Simulation summary

When FeCuSr2O3Se [No. 129] is calculated with r2SCAN, the DOS within ~0.4 eV of EF is 0.170 states/eV per atom, the DOS spin polarization near EF is -54.50 % and the maximum local spin moment is 3.921 μB. In the lab, it shows an ordered moment of 4.07 μB (for Fe, 1.5 K, neutron powder diffraction).
When Ag3Sn [P63/mmc] is calculated with MACE-MPA-0 (machine-learned potential), the cell volume per atom is 19.5 Å³ per atom. As measured, Ag3Sn (Pmmn) has a volume of 18.49 Å³/atom (diffraction).
We ran WC on AuCdF5 [No. 2] and found that its theoretical band gap Eg is 2.13 eV.
When Nb3ScC2P2 [No. 156] is calculated with SG4, the DOS within ~0.2 eV of EF is 0.232 states/eV per atom.
We ran PET-OMAD-S (machine-learned potential) on ordered Na0.5Li0.5NbS2 [No. 164] and found that its elastic modulus C44 is 43.99 GPa, its VRH Poisson's ratio is 0.238, its polycrystalline longitudinal elastic wave velocity vl is 5.784 km/s, its polycrystalline transverse sound velocity is 3.390 km/s and its Debye temperature from elastic wave velocities is 440.0 K.
We ran HSE06 on Bi2In3AgAu3 [No. 20] (using the Au3AgIn3Sb2 cell parameters) and found that its DOS within ~0.4 eV of EF is 0.300 states/eV per atom.
We ran r²SCAN+rVV10 on PbGe2Si5 [Pmm2] (at 8 GPa) (remark: doubtful) and found that its real part of the complex refractive index at 589 nm is 4.490 and its 589 nm extinction coefficient is 0.354.
When Co3AlRu3 [No. 160] (-1.2% strain applied along the [0001] axis) is calculated with r2SCAN (remark: not the ground state), the theoretical band gap Eg is 0.00 eV.
When Pt2TiSe3Te3 [No. 156] (using the HfPt2Se3Te3 cell parameters) is calculated with rVV10, the DOS within ~0.2 eV of EF is 0.364 states/eV per atom, the G_Hill is 22.57 GPa, the E_Hill is 56.32 GPa, the elastic modulus C11 is 110.4 GPa, the elastic modulus C12 is 32.01 GPa and the elastic modulus C13 is 20.78 GPa.
When AlCd4Hf5 [No. 123] is calculated with PBEsol+SOC, the formation energy from the elements is -0.10 eV/atom.
When Mo4Ta2C3 [No. 12] (-2.4% biaxial strain parallel to (001), zero out-of-plane strain) is calculated with MACE-MPA-0 (machine-learned potential), the energy relative to the unstrained structure is 31.40 meV atom⁻¹ and the mean in-plane stress σ∥ (positive = tensile) is -17.71 GPa.
We ran HSE06 on chalcopyrite CuInS2 [I-42d] (at 3 GPa) and found that its volume change is -4.112 %.